1. ordered Ge$_{0.5}$Si$_{0.5}$O$_2$ (P$\bar{4}$2$_1$m), (001) slab, 5.6 Å thick film: PBE E$_{vac}$ − E$_{VBM}$ 8.01 eV
2. ordered Ga$_{0.5}$Al$_{0.5}$P$_{0.5}$Sb$_{0.5}$ (P3m1), (11$\bar{2}$0) slab, 8.2 Å thick film: HSE06+D3(BJ) E$_{vac}$ − E$_{VBM}$ 5.44 eV
3. In3PAsSb (Imm2), (100) surface, 10.9 Å film: r2SCAN E$_{vac}$ − E$_{VBM}$ 4.86 eV
4. silver diphosphide (AgP$_2$) (P2$_1$/c), (001) slab, 14.2 Å thick film: PBEsol E$_{vac}$ − E$_{VBM}$ 5.21 eV
5. trigonal Cd3SSeTe (11-20) (P3m1, #156), 6.5 Å film: revPBE E$_{vac}$ − E$_{VBM}$ 5.44 eV
6. TiSn$_2$S$_6$ (C2/m), free-standing 2D crystal, 2-layer: PBE+D3(BJ) E$_{vac}$ − E$_{VBM}$ 6.37 eV
7. Mg$_2$OsH$_6$ (Fm$\bar{3}$m), (111) slab, 7.6 Å thick film: SCAN E$_{vac}$ − E$_{VBM}$ 5.28 eV
8. SnPb3TeSSe2, free-standing 2D crystal: WC (remark: doubtful) E$_{vac}$ − E$_{VBM}$ 4.35 eV
9. Ga3PAs2 (Pmn21), (100) surface, 7.9 Å film: PBEsol+D3(BJ) E$_{vac}$ − E$_{VBM}$ 5.02 eV
10. tungsten disulfide (WS$_2$) (P6$_3$/mmc), free-standing 2D crystal, number of layers: 1: HSE06@PBE E$_{vac}$ − E$_{VBM}$ 5.87 eV; vs measured: WS2 (R3m): ionisation energy = 5.74 eV (film, 1 layer)
11. B1 lead selenide, (110) slab, 8.8 Å thick film: RPBE E$_{vac}$ − E$_{VBM}$ 4.50 eV
12. ordered Sb$_2$Se$_{1.5}$Te$_{1.5}$, $\mathrm{S_{Se}}$ (6-fold site) in a sheet, substitution level 1/6: LDA E$_{vac}$ − E$_{VBM}$ 5.37 eV